CdSnGe$_2$O$_7$ (space group C2, monoclinic), -1% [100] uniaxial strain
functional: MACE-MPA-0 (machine-learned potential)
mean atomic volume: 13.4 Å^3/atom

Ni4GeSi3 (space group P21)
functional: optB88-vdW
mean atomic volume: 12.8 Å^3/atom

CdZn$_2$Te$_3$ (space group C222$_1$, orthorhombic), biaxial ε$_∥$ = +1.5%, (100) plane
functional: r2SCAN
mean atomic volume: 31.0 Å^3/atom

CrVO$_4$ (space group P$\bar{4}$2$_1$m, tetragonal), biaxial ε$_∥$ = -1.2%, (100) plane
functional: PBE
mean atomic volume: 9.8 Å^3/atom
measured: unstrained CrVO4 (Cmcm): volume = 11.38 Å³/atom (diffraction)

CdHg2Se3 (space group P3m1)
functional: LDA
mean atomic volume: 28.5 Å^3/atom

λ-Ta$_2$O$_5$, under 10 GPa pressure
functional: PBEsol
mean atomic volume: 11.7 Å^3/atom
measured: Ta2O5 (Pmmm) at ambient pressure: volume = 12.73 Å³/atom (diffraction)

Cs$_3$BrI$_2$ (space group C2/m, monoclinic), under 1.5 GPa pressure
functional: AM05
mean atomic volume: 41.8 Å^3/atom

dhcp Al (space group P63/mmc)
functional: PBEsol
mean atomic volume: 16.2 Å^3/atom
measured: Al (Fm-3m): volume = 16.60 Å³/atom (diffraction)

Pb$_2$CoV$_2$O$_8$ (space group P2$_1$/m, monoclinic)
functional: PBE+U
mean atomic volume: 15.6 Å^3/atom

ordered Sc$_{0.5}$In$_{0.5}$N (space group R$\bar{3}$m, rhombohedral), biaxial ε$_∥$ = +1%, (0001) plane
functional: PBEsol
mean atomic volume: 12.0 Å^3/atom

PbBiFeTiO$_6$ (space group Imm2, orthorhombic), biaxial ε$_∥$ = +3%, (001) plane
functional: PET-OMat-S (machine-learned potential)
mean atomic volume: 14.0 Å^3/atom

Cu$_2$MgSiO$_4$ (space group P$\bar{3}$m1, trigonal)
functional: PBE
mean atomic volume: 11.0 Å^3/atom

ordered Cu$_2$Sb$_{0.5}$As$_{0.5}$ (space group P4mm, tetragonal)
functional: PBEsol
mean atomic volume: 14.8 Å^3/atom

PdNi$_3$SiGe$_3$ (space group Pm, monoclinic), +2.4% [100] uniaxial strain
functional: MACE-MPA-0 (machine-learned potential)
mean atomic volume: 14.0 Å^3/atom

ordered Mg$_{0.5}$Zn$_{0.5}$O (space group C2, monoclinic)
functional: PBEsol
mean atomic volume: 9.5 Å^3/atom

SrHfRu$_2$Ge$_2$ (space group Pmn2$_1$, orthorhombic), +2% [010] uniaxial strain
functional: PET-OMAD-S (machine-learned potential)
mean atomic volume: 18.5 Å^3/atom